With DFT-r2SCAN, we obtain for Pd3AsS5 [P212121] a bulk elastic modulus of 64 GPa.

Calculations on Si39C41 [P-4] with DFT-HSE06 yield a calculated band gap Eg of 2.20 eV.

Calculations on CuZnRhO3 [R3m] with DFT-HSE06 yield a heat of formation of -1.05 eV/atom.

With revTPSS, we obtain for TaNbRu6 [Fm-3m] a calculated band gap Eg of 0.00 eV.

With DFT-r2SCAN, we obtain for SrSmCuS3 [Pnma] a volume per atom of 22.6 Å³ per atom. In the lab, SrSmCuS3 (Pnma) shows a volume of 22.40 Å³/atom (298 K, diffraction).

Calculations on ordered Ba0.25Ca1.75N [P21/m] with DFT (LDA) yield a magnetization M of 0.00 μ_B/atom.

With DFT-HSE06, we obtain for LiLa3SiS7 [P63] a calculated smallest direct band-gap energy Eg,dir of 2.92 eV and a calculated E_gap with SO coupling of 2.75 eV.

With DFT-r2SCAN, we obtain for Gd2Ge2O7 [P41212] a bulk elastic modulus of 142 GPa.

With DFT-r2SCAN, we obtain for YNb4C5 [C2/m] a mass density of 7.21 g/cm³, a formation energy with respect to competing phases of 48 meV/atom, a crystal binding energy relative to isolated atoms of 7.38 eV/atom and a Fermi-level density of states of 0.35 per eV per atom.

Calculations on SbAsS3 [Pnma] with r2SCAN+rVV10 yield a calculated band gap Eg of 1.49 eV. As measured, SbAsS3 (amorphous) has an optical gap of 1.93 eV (film, 298 K, indirect allowed Tauc fit, as-prepared, optical transmission).

With DFT-r2SCAN, we obtain for the (211) facet of TiNb15Co16Ge12Si4 [I-43m] (ISPIN = 1) a surface energy γ of 2.67 J/m^2.

With DFT-HSE06, we obtain for KLi2Ba2H5Cl2 [I4/mmm] a calculated smallest direct band-gap energy Eg,dir of 4.53 eV.

With DFT-r2SCAN, we obtain for Ni3BeAlSi5 [P3m1] a calculated band gap Eg of 0.00 eV.

With DFT-r2SCAN, we obtain for Ac3BC2N [Cmcm] a mass density of 8.69 g/cm³, a formation energy with respect to competing phases of 32 meV/atom, a crystal binding energy relative to isolated atoms of 5.83 eV/atom and a Fermi-level density of states of 0.29 per eV per atom.

Calculations on Pd4Cu4Al [I4/mmm] with DFT-r2SCAN yield a mass density of 9.83 g/cm³, a formation energy with respect to competing phases of 62 meV/atom, a crystal binding energy relative to isolated atoms of 4.27 eV/atom and a Fermi-level density of states of 0.31 per eV per atom.

With DFT-r2SCAN, we obtain for Mg3B2O2 [R-3m] a bulk elastic modulus of 158 GPa.

With DFT-HSE06, we obtain for CuInGaO4 [P2/m] a highest magnetic moment on any atom of 0.76 μ_B, a μ0M of 0.00 T and an energy by which FM order is favored over the best competing order of -1 meV per magnetic atom.

With r2SCAN+rVV10, we obtain for Ba38LaMoBi16O16 [I4/mmm] a magnetization M of 0.00 μ_B/atom.

Calculations on SrSc2O4 [Fd-3m] with DFT-r2SCAN yield a magnetization M of 0.00 μ_B/atom.

With r2SCAN-L, we obtain for Ru4GaAl4Ge [Pmma] a mass density of 7.88 g/cm³ and a Fermi-level density of states of 0.31 per eV per atom.

With DFT-r2SCAN, we obtain for the (001) surface of LaRu2Ge2 [I4/mmm] a surface energy γ of 1.15 J/m^2.

Calculations on Ta3Te2 [I4/mmm] with r2SCAN+rVV10 yield a magnetization M of 0.00 μ_B/atom.

Calculations on MgTe [F-43m] with HSE06+D3 yield a calculated smallest direct band-gap energy Eg,dir of 3.52 eV and a mass density of 3.93 g/cm³. As measured, it has a band gap of 3.67 eV (2 K). As measured, MgTe (hexagonal, P63mc) has a density of 3.86 g/cm³.

Calculations on Ag3CdGa2Te6 [Pm] with DFT-r2SCAN yield a shear modulus G of 12 GPa and a Young's modulus (Y) of 33 GPa.